We ran non-SCC DFTB (tight binding) on SiO2 (P41212) (at 5 GPa) and found that its mean atomic volume is 10.6 Å³/atom. Experiment gives SiO2 (P41212) at ambient pressure a volume of 14.40 Å³/atom (338 K, diffraction).

We ran DFT-PBEsol on tetragonal yttrium tetraboride (YB<sub>4</sub>) (P4/mbm, no. 127) and found that its mean atomic volume is 10.0 Å³/atom. Experimentally, it has a volume of 10.16 Å³/atom (diffraction).

When RuPd2NiGe2 (P-4m2) is calculated with PET-MAD-S 1.6 (machine-learned potential), the mean atomic volume is 14.4 Å³/atom.

When InGa2As3 (Imm2) is calculated with DFT-PBE, the mean atomic volume is 25.6 Å³/atom.

We ran PET-OMat-S (machine-learned potential) on CuInSe2 (P-4m2) (+2% biaxial strain in the (001) plane) and found that its mean atomic volume is 25.7 Å³/atom. As measured, unstrained CuInSe2 (I-42d) has a volume of 24.24 Å³/atom (diffraction).

When monoclinic Bi<sub>2</sub>Ge<sub>2</sub>Te<sub>5</sub> (Cm, no. 8) (biaxially strained by -1% in the (010) plane) is calculated with DFT-PBEsol, the mean atomic volume is 30.7 Å³/atom.

We ran SevenNet-l3i5 (machine-learned potential) on Bi2Se (P-3m1) (-2.4% biaxial strain in the (10-10) plane) and found that its mean atomic volume is 31.7 Å³/atom.

We ran DFT (LDA) on β-tin Si (I41/amd) and found that its mean atomic volume is 14.9 Å³/atom. Measurements on Si (Fd-3m) find a volume of 20.02 Å³/atom (298 K, diffraction).

When zinc-blende aluminum nitride (under uniaxial strain of +0.8% in the [111] direction) is calculated with MEAM (force field), the mean atomic volume is 10.4 Å³/atom. When unstrained AlN (P63mc) is measured, the volume is 10.43 Å³/atom (diffraction).

We ran DFT-PBE on orthorhombic ordered GaP<sub>0.25</sub>As<sub>0.75</sub> (Pmm2, no. 25) and found that its mean atomic volume is 23.3 Å³/atom.

When V2SeS (P-6m2) is calculated with DFT-PBEsol, the mean atomic volume is 13.9 Å³/atom.

When monoclinic lithium iridate (Li<sub>2</sub>IrO<sub>3</sub>) (C2/m, no. 12) (under uniaxial strain of +3% in the [001] direction) is calculated with DFT-PBEsol, the mean atomic volume is 12.9 Å³/atom.

We ran PET-MAD-S 1.6 (machine-learned potential) on Cd3In (Immm) (-1.6% uniaxial strain along [100]) and found that its mean atomic volume is 23.3 Å³/atom.

We ran DFT-PBEsol on rhombohedral Au<sub>2</sub>InPbSn<sub>2</sub> (R3m, no. 160) and found that its mean atomic volume is 25.1 Å³/atom.

We ran DFT (r2SCAN) on tetragonal HfO<sub>4</sub>V (P4/mmm, no. 123) and found that its mean atomic volume is 9.8 Å³/atom.

We ran GFN1-xTB (tight binding) on tetragonal ordered InP<sub>0.5</sub>As<sub>0.5</sub> (P-4m2, no. 115) and found that its mean atomic volume is 27.2 Å³/atom.

We ran DFT-PBE on monoclinic ordered In<sub>0.6</sub>Ga<sub>0.2</sub>Al<sub>0.2</sub>Sb (Cm, no. 8) (under uniaxial strain of +1.5% in the [100] direction) and found that its mean atomic volume is 34.1 Å³/atom.

We ran DFT-PBEsol on Ti2ZnSn (Pmmm) (at 3 GPa) and found that its mean atomic volume is 16.3 Å³/atom.

We ran vdW-DF-C09 on orthorhombic ordered Si<sub>0.5</sub>Sn<sub>0.5</sub> (Pmma, no. 51) (biaxially strained by -1.2% in the (100) plane) and found that its mean atomic volume is 26.9 Å³/atom.

We ran GFN1-xTB (tight binding) on SiC7 (P-43m) and found that its mean atomic volume is 7.0 Å³/atom.

We ran PET-OMat-S (machine-learned potential) on monoclinic ordered Cd<sub>0.5</sub>Mg<sub>0.5</sub>WO<sub>4</sub> (P2, no. 3) and found that its mean atomic volume is 12.4 Å³/atom.

We ran DFT-PBEsol on CuAu-type BiNa and found that its mean atomic volume is 27.7 Å³/atom.

We ran DFT-PBEsol on half-Heusler HfNiSi (under uniaxial strain of +2.25% in the [001] direction) and found that its mean atomic volume is 15.9 Å³/atom.

We ran PET-OMat-S (machine-learned potential) on Co3Ni2Si10 (C2/m) (-2% uniaxial strain along [100]) and found that its mean atomic volume is 12.8 Å³/atom.